Calculated properties

Ga$_2$Mg$_3$Pd$_3$ (Cmcm), (001) face, 6.5 Å film by HSE06 -> computed band-gap energy 0.00 eV
Mo2SeS3 (Pm), sheet, 1 layer by HSE06+D3 -> computed band-gap energy 2.23 eV; vs observed: Mo2SeS3 (alloy, P63/mmc): optical gap 1.79 eV (1 layer, photoluminescence)
Li2SrSnSe4 (I-42m) by HISS+SOC -> computed band-gap energy 3.01 eV
Se$_3$Sr$_4$Te (I4/mmm) by HSE06 (remark: doubtful: two programs disagree under PBEsol) -> computed band-gap energy 2.88 eV
SrCo2Ga5 (Immm), (100) surface, 4.0 Å film by HSE06 -> computed band-gap energy 0.00 eV
Hf$_3$Pt$_4$Si$_4$Ta (Pm) by HSE06 -> computed band-gap energy 0.00 eV
AuLiS$_2$ (C2/m) by PBEsol -> computed band-gap energy 0.00 eV
AsBaBiCaCd (Cmc2$_1$) by HSE06 -> computed band-gap energy 0.83 eV